First-principles data

crystal  space group  system  theory  remark  result  expt.
orthorhombic B$_2$NP  Cmm2, #35  at p = 4 GPa  PBE+D3(BJ)  -  calculated electronic band gap 0.0 eV  -
KBiRu2O6  P4/mmm  -  DFT (PBE)  doubtful: it includes the strain energy of another functional's geometry  formation energy per atom -1.0 eV atom⁻¹  -
SnGeSi2O8  Imm2  +2% biaxial strain in the (010) plane  r2SCAN meta-GGA  -  effective mass of electrons 0.30 m₀  -
ZrMoPBr  Pmm2  -  DFT (PBE)  -  density of states N(E) averaged over approximately E$_F$ ± 0.2 eV 0.379 states/eV per atom; average v$_F$ 4.183 10⁵ m/s  -
hexagonal SrPtSb  P$\bar{6}$m2, #187  biaxially strained by +1.5% in the (0001) plane  PBE+SOC  -  density of states N(E) averaged over approximately E$_F$ ± 0.2 eV 0.488 states/eV per atom; average v$_F$ 5.793 10⁵ m/s  -
monoclinic InGaScAlO$_6$  Cm, #8  -  GLLB-SC  -  calculated minimum direct band gap 4.999 eV  -
trigonal Ti$_3$CN$_2$  P$\bar{3}$m1, #164  biaxially strained by +1% in the (0001) plane  CHGNet 0.3.0 (machine-learned potential)  -  lowest zone-centre optic mode frequency (negative when imaginary) 104.0 cm^-1  -
rhombohedral SrTiNi$_2$Bi$_2$  R3m, #160  -  PET-OMat-S (machine-learned potential)  -  elastic stiffness c44 32.58 GPa; Poisson's ratio from the Hill-averaged bulk and shear moduli 0.269; longitudinal sound speed in the polycrystalline material 3.609 km/s; polycrystalline shear wave velocity 2.030 km/s; Debye temperature derived from elastic moduli 236.2 K  -
HfO2  P3121  -  SevenNet-l3i5 (machine-learned potential)  -  volume 25 Å3/atom  HfO2 (P21/c): volume 11.53 Å³/atom (diffraction)
ordered Hf$_{0.5}$Ti$_{0.5}$S$_2$  -  freestanding sheet  DFT (PBE)  -  IP 6.1 eV  -
hexagonal FeCo$_2$  P$\bar{6}$m2, #187  -  DFT (PBEsol)  -  lattice parameter a 2.443 angstrom; lattice parameter c 12.02 angstrom; calculated density 9.291 g/cc; mean nearest-neighbour distance 2.439 angstrom; shortest center-to-vertex distance in the Co coordination polyhedron 2.435 angstrom; maximum first-shell Co–neighbour separation r$_{max}$ 2.468 angstrom  -
monoclinic HfZr$_2$TiO$_8$  Pm, #6  ε_[100] = +2.4%, uniaxial  DFT (PBE)  -  calculated minimum direct band gap 3.355 eV  -
dhcp Al  -  initial symmetry P63/mmc  r2SCAN meta-GGA  -  density of states N(E) averaged over approximately E$_F$ ± 0.2 eV 0.362 states/eV per atom; average v$_F$ 13.77 10⁵ m/s; Voigt–Reuss–Hill shear modulus 40.21 GPa; Young's modulus (Voigt–Reuss–Hill average) 105.3 GPa; elastic stiffness c11 152.1 GPa; elastic stiffness c12 64.31 GPa  Al (fcc, Fm-3m): shear modulus 26 GPa, Young's modulus 70 GPa
cubic Ge$_3$N$_4$  I$\bar{4}$3d, #220  -  r2SCAN meta-GGA  -  calculated electronic band gap 2.3 eV  -
fcc Ag  -  -  r2SCAN meta-GGA  -  average v$_F$ 14.69 10⁵ m/s; Voigt–Reuss–Hill shear modulus 30.03 GPa; Young's modulus (Voigt–Reuss–Hill average) 82.18 GPa; elastic stiffness c11 125.1 GPa; elastic stiffness c12 93.24 GPa; elastic stiffness c44 45.89 GPa  shear modulus 29 GPa (polycrystal, cast block, average over directions, torsion), Young's modulus 82.7 GPa (293 K, isotropic aggregate), C11 120 GPa (fcc, single crystal, 298 K), C12 93 GPa (cubic, single crystal, 298 K, adiabatic), C44 46.1 GPa (A1, single crystal, 298 K, adiabatic)
B1 CaTe  -  ε_[001] = -1%, uniaxial  HSE06@PBE  -  calculated electronic band gap 2.3 eV  unstrained CaTe (Fm-3m): optical gap 4.1 eV